Experimentally, CdSe (P63mc) has a volume of 28.05 Å³/atom (diffraction).
Task: estimate the DFT (PBEsol) result for wurtzite cadmium(II) selenide.
Answer: volume 28 Å³/atom

Q: What does PET-OMat-S (machine-learned potential) give for TaIrGa5 (space group P4/mmm, No. 123)?
A: The bulk modulus is 125 GPa.

Q: What does DFT (PBEsol) give for TaWRu3Co3 (space group P4mm, No. 99)?
A: The bulk modulus is 302 GPa.

Q: What does PET-OMAD-S (machine-learned potential) give for AgSn2Sb (space group R3m, No. 160)?
A: The elastic constant C44 is 19.41 GPa, the Poisson's ratio (Hill average) is 0.426, the longitudinal speed of sound in a polycrystal is 3.072 km/s, the transverse speed of sound in a polycrystal is 1.105 km/s and the elastic Debye temperature is 126.2 K.

Task: estimate the DFT (PBEsol) result for L10 PtPd.
Answer: phonon-limited resistivity at 300 K 8 μΩ cm

Task: estimate the DFT (r2SCAN) result for RbKAgP (space group P21/m, No. 11) (remark: doubtful: two programs disagree under PBEsol).
Answer: hole mass (harmonic mean over directions) 2.756 m_e

Q: What does DFT (PBEsol) give for RbNaBe2P2 (space group P4mm, No. 99)?
A: The elastic constant C33 is 23.83 GPa, the elastic constant C44 is 8.84 GPa, the Poisson's ratio (Hill average) is 0.231, the longitudinal speed of sound in a polycrystal is 4.406 km/s, the transverse speed of sound in a polycrystal is 2.605 km/s and the elastic Debye temperature is 319.6 K.

Task: estimate the DFT (PBEsol) result for Ir2Pt (space group Immm).
Answer: density of states within about 0.2 eV of the Fermi level 1.226 states/eV per atom, mean Fermi velocity 4.572 10⁵ m/s, shear modulus (Hill average) 178.6 GPa, Young's modulus (Hill average) 458.8 GPa, Poisson's ratio (Hill average) 0.284 and longitudinal speed of sound in a polycrystal 5.154 km/s

Q: What does DFT (PBEsol) give for BaPb3Ga4O10 (space group P1, No. 1)?
A: The volume is 15 Å³/atom.

Task: estimate the hybrid DFT (HSE06) result for NiPbO3 (space group R-3, No. 148) (remark: doubtful: it relaxed to a cell whose proportions differ from the given one's by over 8%).
Answer: calculated smallest direct gap 2.242 eV

Q: What does r2SCAN+D3(BJ) give for Lu5N4 (space group R-3m, No. 166)?
A: The density is 11.57 g/cm³, the mean distance to the nearest neighbour is 2.303 Å, the lattice constant a is 3.351 Å, the lattice constant c is 41.20 Å and the mean distance from the Lu site to its first shell of neighbours is 2.351 Å.

Q: What does PET-MAD-S 1.6 (machine-learned potential) give for Zr2TiCu (space group P42/mmc, No. 131)?
A: The elastic constant C44 is 37.53 GPa, the Poisson's ratio (Hill average) is 0.311, the longitudinal speed of sound in a polycrystal is 5.008 km/s, the transverse speed of sound in a polycrystal is 2.622 km/s and the elastic Debye temperature is 330.0 K.

Q: What does DFT (PBEsol) give for ordered Sc0.5Al0.5N (space group R3m, No. 160)?
A: The elastic constant C33 is 343.8 GPa, the elastic constant C44 is 28.06 GPa, the Poisson's ratio (Hill average) is 0.352, the longitudinal speed of sound in a polycrystal is 8.448 km/s, the transverse speed of sound in a polycrystal is 4.037 km/s and the elastic Debye temperature is 585.2 K.

Task: estimate the DFT (PBEsol) result for RbY2TlSe4 (space group P-6m2, No. 187).
Answer: bulk modulus 42 GPa

Q: What does DFT (r2SCAN) give for AuRhO2 (space group R-3m, No. 166) (remark: doubtful: two programs disagree under PBEsol; without LO-TO splitting)?
A: The highest zone-center phonon frequency is 646 cm-1.

Q: What does HISS give for Ge9C (space group R3m, No. 160)?
A: The density of states within about 0.2 eV of the Fermi level is 0.038 states/eV per atom.

Q: What does revTPSS give for TaRu2RhAl2 (space group P4mm, No. 99)?
A: The volume is 14 Å³/atom.

Task: estimate the SevenNet-l3i5 (machine-learned potential) result for ZrMo3Ga2C2 (space group P3m1, No. 156).
Answer: shear modulus (Hill average) 59.50 GPa, Young's modulus (Hill average) 158.5 GPa, elastic constant C11 219.7 GPa, elastic constant C12 102.0 GPa, elastic constant C13 135.3 GPa and elastic constant C33 242.6 GPa

Q: What does vdW-DF2 give for Sb2S2Te (space group R3m)?
A: The calculated smallest direct gap is 0.689 eV.

Q: What does TM give for ordered Ta0.5Nb0.5C (space group Pmmn, No. 59)?
A: The volume is 11 Å³/atom.

Q: What does hybrid DFT (HSE06) give for Be2Ge2PBi3 (space group C2, No. 5)?
A: The volume is 25 Å³/atom.

Q: What does DFT (r2SCAN) give for Cd4Hg2S3Te3 (space group Cm, No. 8)?
A: The volume is 30 Å³/atom.

Q: What does DFT (LDA) give for MgZnHg2S4 (space group Cm, No. 8)?
A: The mean electron effective mass is 0.09 m_e.

Q: What does DFT (PBEsol) give for CsMg2GaSe4 (space group I-42m, No. 121)?
A: The formation energy is -1.0 eV/atom.